DFT-HSE06 run on polonium (Po) in P3_221, trigonal finished: cell volume per atom = 38 Å³/atom; vs observed: Po (Pm-3m): volume 37.43 Å³/atom (283 K, diffraction)
DFT-HSE06 run on In3S4SbTe2 in Cm, monoclinic finished: cell volume per atom = 33 Å³/atom
SevenNet-0 (machine-learned potential) run on Mo3Ti in R-3m, rhombohedral finished: cell volume per atom = 16 Å³/atom
DFT-r2SCAN run on Ga5Ni2RhRu2 in R-3m, rhombohedral, +0.5% strain applied along the [0001] axis finished: cell volume per atom = 13 Å³/atom
MS-B86bl run on FeZn6 in Fm-3m, cubic, collinear AFM, moments changing sign from one (111) plane to the next finished: D(E) averaged from about 0.4 eV below to about 0.4 eV above EF = 0.362 states/eV per atom, maximum site-projected spin moment = 1.940 μB
DFT-PBEsol run on AgCuNi4 in Amm2, orthorhombic finished: D(E) averaged from about 0.2 eV below to about 0.2 eV above EF = 1.602 states/eV per atom, spin polarization around the Fermi energy = -73.86 %, Voigt–Reuss–Hill shear modulus = 57.38 GPa, VRH-averaged elastic modulus E = 156.1 GPa, maximum site-projected spin moment = 0.502 μB, Poisson's ratio (Voigt–Reuss–Hill average) = 0.360
DFT (LDA) run on aluminum antimonide (AlSb) in R-3m, rhombohedral, at 6 gigapascals finished: calculated E_gap = 0.0 eV; vs observed: AlSb (phase not stated) at ambient pressure: band gap 1.6 eV (indirect, conduction minimum near X)
DFT-HSE06 run on Ag3Cl6Rb in Cmmm, orthorhombic finished: D(E) averaged from about 0.2 eV below to about 0.2 eV above EF = 0.156 states/eV per atom
DFT-r2SCAN run on BiErZr in P4/nmm, tetragonal, at 6 gigapascals finished: magnetic moment = 0.9 μB/atom
SCAN+rVV10 run on Ca9Te2SeC9 in P-62m finished: effective mass of electrons = 1.17 m₀
DFT-PBEsol run on CHfN2Zr3 in Imm2, orthorhombic finished: ΔEf = -1.4 eV per atom
DFT-PBEsol run on ZrNbC2 in P-3m1 (remark: without LO-TO splitting) finished: ω_max(Γ) = 684 cm⁻¹
DFT-PBEsol run on Al2Ga6Y in P6/mmm, hexagonal finished: D(E) averaged from about 0.2 eV below to about 0.2 eV above EF = 0.400 states/eV per atom
DFT-r2SCAN run on Fe4GeHfZn2 in P4/mmm, tetragonal finished: cell volume per atom = 14 Å³/atom
DFT-PBEsol run on AsCaP in Pna2_1, orthorhombic finished: cell volume per atom = 28 Å³/atom
DFT (LDA) run on antifluorite magnesium plumbide finished: lowest Γ-point phonon frequency excluding acoustic modes (imaginary reported as negative) = 176.3 cm⁻¹